Computed values

With r²SCAN, we obtain for YTaO4 in P21 (remark: doubtful: it includes the strain energy of another functional's geometry) a formation enthalpy of -3.48 eV/atom. In the lab, YTaO4 (M' monoclinic, P2/c) shows a formation enthalpy of -2067 kJ/mol, or -3.571 eV/atom (powder, 298 K, oxide melt solution calorimetry with literature oxide enthalpies).

With GW (G₀W₀@PBE), we obtain for Li4BrCl3 in Pm-3m a calculated band gap of 8.51 eV.